Calculated properties

According to DFT-PBEsol, L10 MnGa (space group P4/mmm) has a magnetic moment per atom of 1.20 Bohr magnetons per atom. At the optB86b-vdW level, P substituting for S in rhombohedral AsSbSTe2 (space group R3m) (1/7 substitution) (remark: doubtful: it includes the strain energy of another functional's geometry) shows a ΔE_sub of 0.76 eV. According to MACE-MPA-0 (machine-learned potential), rhombohedral AlTiO3 (11-20) (space group R3c) (film 7.4 angstroms in thickness) has a specific surface energy of 1.20 J/m^2. According to DFT-r2SCAN, a neutral Ge interstitial in Ge3Si (space group P3m1) (36-atom cell, Ge-rich) (remark: doubtful: it includes the strain energy of another functional's geometry) has a formation energy of 3.70 eV. According to MS2, cubic NiNa2F6 (space group Fm-3m) has a ΔE_f of -2.18 eV atom⁻¹. At the DFT-r2SCAN level, hexagonal Ru3YB2 (space group P6/mmm) shows a density of states within about 0.4 eV of the Fermi energy of 0.629 states/eV per atom. At the DFT-r2SCAN level, trigonal AlGa2P2As (11-20) (space group P3m1) (film 7.8 angstroms in thickness) shows a theoretical bandgap energy of 1.46 eV. At the HSE06+D3(BJ) level, the (10-10) surface of wurtzite InSb (space group P63mc) (15.9 Å film) shows an E_vac − E_VBM of 4.86 eV. In the lab, InSb (F-43m) shows an ionisation energy of 4.8 eV (sum of gap and electron affinity). At the DFT (LDA) level, the (010) surface of In2AlAs2Sb (space group Imm2) (4.3 Å film) (remark: doubtful: it includes the strain energy of another functional's geometry) shows a specific surface energy of 0.57 J/m^2. According to DFT-PBEsol, rocksalt zirconium nitride (110) (film 8.0 angstroms in thickness) has a workfunction of 2.94 eV. In the lab, ZrN (Fm-3m) shows a work function of 3.9 eV. At the revPBE level, the (110) surface of MoB4 (space group Immm) (7.6 Å film) shows a workfunction of 4.88 eV. According to DFT-PBE, LiPbOI (space group C2/m) has a CBM effective mass of 0.50 mₑ. According to MACE-MPA-0 (machine-learned potential), the (11-20) surface of Pb5S4Se (space group R-3m) (8.4 Å film) has a specific surface energy of 0.21 J/m^2. At the DFT-HSE06 level, the (001) surface of RuPdSi2 (space group P21) (4.7 Å film) shows an E_vac − E_VBM of 5.10 eV. According to DFT-HSE06, Ce substituting for Al (site 2 of 3) in rhombohedral Al2O3 (alumina) (space group R-3) (1/16 substitution) has a theoretical width of the largest electronic gap close to E_F of 3.476 eV, a theoretical energy gap between occupied and unoccupied states of 3.195 eV, a net spin magnetisation per cell of 1 μ_B and a largest single-site spin moment (m_max) of 0.974 μ_B. In the lab, undoped Al2O3 (sapphire, R-3c) shows a band gap of 9.0 eV (300 K). According to DFT-PBEsol, a neutral native As interstitial in tetragonal In3PAs2 (space group I-4m2) (30-atom supercell at -1.5% (001) epitaxial strain) has a maximum host-atom displacement of 1.120 Å. According to HSE06@PBE, rhombohedral ZnCl2 (zinc chloride) (space group R-3m) has a theoretical bandgap energy of 5.65 eV. According to DFT-PBEsol, orthorhombic SnCu2Au (space group Cmcm) has a cell parameter a of 5.834 Å, a unit-cell edge length b of 9.624 Å, a cell length c of 4.409 Å, a volumetric mass density of 11.88 g/cm³, a mean NN distance of 2.685 Å and a shortest interatomic contact of 2.648 Å. According to DFT-PBEsol, trigonal Al2Ga4In6As9N3 (space group P3m1) has a ΔE_f of -0.06 eV atom⁻¹. According to DFT-PBEsol, cubic Al4PN3 (space group P-43m) has a ΔE_f of -0.99 eV atom⁻¹. At the DFT-HSE06 level, baddeleyite (zirconia) shows a theoretical E_g^dir of 5.325 eV. In experiments on it, the smallest direct gap is 5.3 eV (monoclinic, electron energy loss spectroscopy). According to DFT-PBEsol, a (001)-oriented film of Co2MoB4 (roughly 12 Å in thickness, outermost Co sites occupied by Fe) has a magnetic moment per atom of 0.20 Bohr magnetons per atom. According to vdW-DF-cx, Sb substituting for Te (site 1 of 2) in trigonal W4S3Se3Te2 (space group P3m1) (1/6 substitution) has a theoretical width of the largest electronic gap close to E_F of 0.314 eV and a theoretical energy gap between occupied and unoccupied states of 0.000 eV. At the PBEsol+D3(BJ) level, Ge substituting for In (site 2 of 2) in ε-indium monoselenide (doped at 1 in 16, biaxially strained by +1.5% in the (0001) plane) (remark: doubtful: the moment doesn't fit the electron count, so bands are partly filled on this k-mesh) shows a net spin magnetisation per cell of 0.744 μ_B and a largest single-site spin moment (m_max) of 0.095 μ_B.